DFT results

compound	space group	case	theory	volume [Å³/atom]	measured
KRbLaAsSe4	P2/m	-	GGA-PBEsol	30	-
TiSn	I4/mmm	-	rev-vdW-DF2	22	-
Ag2CdI4	I-42m	+2.4% biaxial strain in the (100) plane	r²SCAN+D4	38	-
CsGeO₆I	P312	-	PBE0	17	-
Mg5ZnS2Se2Te2	P1	-	DFT-LDA	26	-
Bi₃O₄Cl	P4/mmm	-	SevenNet-0 (machine-learned potential)	18	Bi3O4Cl (C2/c): volume = 18.66 Å³/atom (293 K, diffraction)
B₂NP	I4̄2d	-	WC	9	-
Hf₂ZrAl₃	Cmmm	-	HSE06 hybrid DFT	19	-
Al₂BP₂As	P3m1	-1.5% (101̄0) biaxial strain	r2SCAN meta-GGA	18	-
TaSe₂	R3̄m	-	optB88-vdW	23	TaSe2 (P63/mmc): volume = 21.58 Å³/atom (diffraction)
Ga₃AsN₂	Cmc2₁	-	SOGGA	14	-
chalcopyrite MgSiAs2	I-42d	-	PET-MAD-S 1.6+D3(BJ) (machine-learned potential)	23	-